[HSE06] Sc2GeTe4 in P-1, #2 (remark: doubtful: it includes the strain energy of another functional's geometry): formation enthalpy = -1.0 eV atom⁻¹
[N12] TaNb5W4Mo2 intermetallic in I4mm, #107: formation enthalpy = -0.1 eV atom⁻¹
[r2SCAN] ordered Hg0.8Mg0.1Cd0.1Se0.8Te0.2 in C2, #5: formation enthalpy = -0.4 eV atom⁻¹
[PBEsol] Ca3Mg2Ga4 in C2/m: formation enthalpy = -0.4 eV atom⁻¹
[LDA] Sr4Sn2Bi5 intermetallic in P2/m, #10 (remark: doubtful: it includes the strain energy of another functional's geometry): formation enthalpy = -0.6 eV atom⁻¹
[PBEsol] Ba3SiS5 in P-43m, #215: formation enthalpy = -1.7 eV atom⁻¹
[r²SCAN+rVV10] TaSnPtS6 (tantalum tin platinum sulfide) in Cm, #8: formation enthalpy = -0.7 eV atom⁻¹
[PBEsol] Zr6RuSi2 (zirconium ruthenium silicide) in P-62m, #189: formation enthalpy = -0.6 eV atom⁻¹
[rev-vdW-DF2] RuPtZnAl intermetallic in F-43m, #216 (remark: doubtful: it includes the strain energy of another functional's geometry): formation enthalpy = -0.6 eV atom⁻¹
[PBEsol] YbMgGe (ytterbium magnesium germanide) in Pnma, #62: formation enthalpy = -0.6 eV atom⁻¹
[LDA] ordered Na0.5Li1.5MnBr2Cl2 in Pm, #6 (remark: doubtful: it includes the strain energy of another functional's geometry): formation enthalpy = -1.5 eV atom⁻¹
[HSE06] CaLa2HfO6 (calcium lanthanum hafnium oxide) in P21/c, #14: formation enthalpy = -3.5 eV atom⁻¹
[PET-OMAD-S (machine-learned potential)] CsRbAuCl (cesium rubidium gold chloride) in R3m, #160: formation enthalpy = -1.0 eV atom⁻¹
[PET-OMat-S (machine-learned potential)] Ni6Zn8Ga intermetallic in R-3, #148: formation enthalpy = -0.2 eV atom⁻¹
[r2SCAN] Y3Sc2InN6 in C2/m: formation enthalpy = -1.6 eV atom⁻¹
[PBEsol] ZnAs2 (zinc diarsenide) in P21/c, #14: formation enthalpy = -0.1 eV atom⁻¹ [observed: formation enthalpy -41.8 kJ/mol (single crystal, 298.15 K)]
[PBEsol] MgHgZn4Te6 (magnesium mercury zinc telluride) in Cm, #8: formation enthalpy = -0.4 eV atom⁻¹
[PBEsol] MgPt5Al2 intermetallic in I4/mmm, #139: formation enthalpy = -0.9 eV atom⁻¹
[LDA] NaYSSe in R3m, #160 (remark: doubtful: it includes the strain energy of another functional's geometry): formation enthalpy = -1.9 eV atom⁻¹
[r2SCAN] Hg4SrZn3O8 (mercury strontium zinc oxide) in R-3m, #166: formation enthalpy = -1.1 eV atom⁻¹
[MACE-MPA-0 (machine-learned potential)] InCu3O2 (indium copper oxide) in Cmce, #64 (remark: doubtful: it relaxed to a cell whose proportions differ from the given one's by over 8%): formation enthalpy = -0.5 eV atom⁻¹
[PBEsol] Hf3Zr2TiAg6 in Cmm2: formation enthalpy = -0.1 eV atom⁻¹
[MS2] BaPdSeS in P21/m, #11 (remark: doubtful: it includes the strain energy of another functional's geometry): formation enthalpy = -1.3 eV atom⁻¹
[SevenNet-l3i5 (machine-learned potential)] Heusler TiNi2Ga in Fm-3m, #225: formation enthalpy = -0.6 eV atom⁻¹ [observed: formation enthalpy -170 kJ/mol (298 K, direct reaction calorimetry)]
[PET-OMat-S (machine-learned potential)] Co3NiIn12 intermetallic in Amm2, #38: formation enthalpy = 0.0 eV atom⁻¹
[SCAN+rVV10] Ir3PtCu4 intermetallic in C2/m, #12 (remark: doubtful: it includes the strain energy of another functional's geometry): formation enthalpy = 0.2 eV atom⁻¹
[PBEsol] La2Fe3CoAs2N2 in Cm, #8: formation enthalpy = -0.8 eV atom⁻¹
[PET-OMat-S (machine-learned potential)] Ta3Si5Ge in C2, #5: formation enthalpy = -0.4 eV atom⁻¹
[LDA] Y2SiS in I41/amd, #141 (remark: doubtful: it includes the strain energy of another functional's geometry): formation enthalpy = -1.5 eV atom⁻¹
[MACE-MPA-0 (machine-learned potential)] CaMg2AsP in Cmmm, #65: formation enthalpy = -0.7 eV atom⁻¹
[PBEsol] RbTlO (rubidium thallium oxide) in C2/m, #12: formation enthalpy = -1.0 eV atom⁻¹
[PET-OMAD-S (machine-learned potential)] Pd5Sn2 in Ibam: formation enthalpy = -0.5 eV atom⁻¹